Calculated properties

Formula	Symmetry	System	Theory	Volume [Å³/atom]	measured
La₄Lu	R-3m	at p = 2 GPa	optB88-vdW	34.2	-
CsKIn₂Cl₆	R3	-	PBEsol	31.4	-
Y3RuZn2	P4/mmm	-	HSE06	21.9	-
Hf3S2Se3Te	Cm	-	r2SCAN+D3(BJ)	25.3	-
L1₂-ordered Pt₃Ag	-	-	rev-vdW-DF2	15.8	volume = 14.83 Å³/atom (diffraction)
LaCuO3	R-3c	-0.5% biaxial strain in the (10-10) plane	HSE06	11.7	unstrained LaCuO3 (R-3c): volume = 11.54 Å³/atom (diffraction)
Ta2TiCo9	P-3m1	-3% biaxial strain in the (0001) plane	EAM (force field)	12.0	-
MnZnO2	P-4m2	-	HISS	12.6	-
Ba2Al7Si	P-4m2	-	PBEsol	22.6	-
TaB	Cmcm	+1.5% [001] uniaxial strain	PBEsol	11.2	unstrained TaB (Cmcm): volume = 11.21 Å³/atom (diffraction)
Ru₂TiAl₃	Amm2	-	PET-OMat-S (machine-learned potential)	14.5	-
AgPdZn₂	P4/mmm	-	r2SCAN	14.7	-
La₂RuPd	Fm-3m	-	PBEsol	22.5	-
fcc Ca	Fm-3m	-	r2SCAN	43.1	volume = 43.63 Å³/atom (299 K, diffraction)
Ga4TeSeS2	Cm	-	PET-OMat-S+D3(BJ) (machine-learned potential)	24.7	-
PbSe	F-43m	-	r2SCAN	40.1	PbSe (Fm-3m): volume = 28.71 Å³/atom (diffraction)
wurtzite BeS	P63mc	-1.5% biaxial strain in the (11-20) plane	LDA	13.6	-
BaMgZn₂Al₂	P-3m1	-	PBEsol+D3(BJ)	21.3	-
LuPdCuSn	F-43m	-	HSE06	18.2	-
In2Al2PSb3	P-4m2	-	HSE06	29.7	-
Ga₄AlP₃As₂	R3m	-	MACE-MPA-0+D3(BJ) (machine-learned potential)	21.2	-
HfSnS₄	Cm	-	rVV10	23.4	-
half-Heusler MgPtSb	F-43m	-	PBEsol	20.6	-
ordered MgCl₀.₅I₁.₅	Pm	-	rVV10	32.1	-